Calculated properties

crystal	symmetry	system	functional	remark	result	experiment
LaFeSi2	R-3m, #166	(11-20) facet, 5.9 Å film	DFT (r2SCAN)	doubtful	work function 3.7 eV	-
La6RuIr2Rh	R3, #146	neutral iridium vacancy (V_Ir) (next to 6 La and 1 Rh), 30-atom cell, from the pure elements	hybrid DFT (HSE06)	doubtful: it includes the strain energy of another functional's geometry	defect formation energy 1.2 eV	-
Sc3CF3	R-3, #148	free-standing 2D crystal, 2 layers	TM	-	near-Fermi-level density of states (DOS, window half-width ≈ 0.2 eV) 0.428 states/eV per atom	-
Ta8Au	I4/mmm, #139	(1 1 0) facet, 13.6 Å film	DFT (PBEsol)	-	work function 4.9 eV	-
MgTaIrZn	F-43m	(110) surface, 8.9 Å film	DFT (r2SCAN)	-	work function 4.4 eV	-
IrIn3	Pnma	(110) surface, 8.3 Å film	hybrid DFT (HSE06)	doubtful: it includes the strain energy of another functional's geometry	surface energy per unit area 0.9 J/m^2	-
Sr3VSi2O8	P-3m1, #164	arsenic on the silicon site (As_Si), 1 in 6	PBEsol+DMFT	-	largest paramagnetic-state d-shell local moment at long times 2.769 μ_B; max. d-shell μ_inst 2.885 μ_B	-
CaMgIn	P31m, #157	neutral argon interstitial (Ar_i), 27-atom cell	DFT (r2SCAN)	-	near-Fermi-level density of states (DOS, window half-width ≈ 0.4 eV) 0.464 states/eV per atom	-
ordered Ta0.5Nb1.5CoSi2	C2, #5	-	PET-OMat-S (machine-learned potential)	-	compression modulus 205 GPa	-
V9Mo2	C2/m, #12	-	DFT (PBEsol)	-	near-Fermi-level density of states (DOS, window half-width ≈ 0.4 eV) 1.322 states/eV per atom; Voigt–Reuss–Hill shear modulus 49.19 GPa; Young's modulus E in the Hill approximation 136.9 GPa; Poisson's ratio νH in the Hill approximation 0.392	-
MgPtZn	F-43m, #216	-	DFT (PBEsol)	-	theoretical energy gap 0.0 eV	-
CuAl2-type iron digermanide	-	(1 0 0) facet, 11.6 Å film	PBEsol+DMFT	-	theoretical energy gap 0.0 eV	bulk FeGe2 (I4/mcm): band gap = 0 eV (metallic, no gap)
Sc2Ni6B	Fm-3m	Ga substituting for B, 1 in 4	r²SCAN+SOC	doubtful: it includes the strain energy of another functional's geometry	substitution energy 1.5 eV	-
Hf3Zr3GaSb2	P-62m	-	hybrid DFT (HSE06)	-	volume per atom 21 Å3/atom	-
L12 VRh3	-	hafnium on the vanadium site (Hf_V), 1 in 8	DFT (PBEsol)	-	a-axis length 3.773 Å; average bond length at the dopant site (12 nearest neighbors) 2.729 Å; relative change in volume per atom 1.465 %	-
Ba2CaRuO6	Fm-3m	(110) surface, 5.9 Å film	DFT (r2SCAN)	not the ground state	electron affinity (EA) 3.5 eV	-
IrRhZn4Si2	P-6m2	(11-20) surface, 8.1 Å film	hybrid DFT (HSE06)	doubtful: the cells may differ in a second way, such as a distortion that only some of them made, so their differences needn't come from the stated change	work function 4.9 eV	-
omega-titanium	-	cobalt at a substitutional site (Co_Ti) (11-fold site), 1 in 36	r²SCAN+rVV10	-	near-Fermi-level density of states (DOS, window half-width ≈ 0.4 eV) 1.055 states/eV per atom	-
Sc4AuGa3	P4/mmm, #123	(1 1 0) facet, 11.8 Å film	SOGGA	-	work function 3.9 eV	-
NbCo	P63/mmc, #194	(10-10) facet, 4.3 Å film	hybrid DFT (HSE06)	-	near-Fermi-level density of states (DOS, window half-width ≈ 0.2 eV) 0.495 states/eV per atom; spin polarization ratio near the Fermi energy 21.58 %; largest atomic spin magnetic moment 1.977 μ_B	-
Ga6N5P	R3, #146	-	TASK	-	hole effective mass (harmonic mean over directions) 0.528 m_0; median of the energy distribution of optical transitions 7.872 eV	-
Ag2H2F5	Immm, #71	(0 1 0) facet, 4.8 Å film	hybrid DFT (HSE06)	-	near-Fermi-level density of states (DOS, window half-width ≈ 0.2 eV) 0.307 states/eV per atom	-
LiFeCl4	I-4, #82	-	DFT (r2SCAN)	-	a-axis length 5.529 Å; unit-cell parameter c 10.36 Å	-
YRh2Pt	C2/m, #12	silver on the platinum site (Ag_Pt) (site 1 of 2), 1 in 9	DFT (r2SCAN)	-	a-axis length 9.118 Å; unit-cell edge length b 5.265 Å; unit-cell parameter c 9.268 Å; average bond length at the dopant site (6 nearest neighbors) 2.694 Å; relative change in volume per atom 0.421 %	-